Simulation summary

RbF [Fm-3m] by DFT-PBE → cell volume per atom 24.0 Å^3/atom [measured: volume = 22.43 Å³/atom (diffraction)]
Si₆C₅Ge [Cm, No. 8], As-for-C substitution (site 3 of 5), 1/15 substitution by DFT (LDA) → mean density of states in a window of roughly ±0.4 eV centred on EF 0.155 states/eV per atom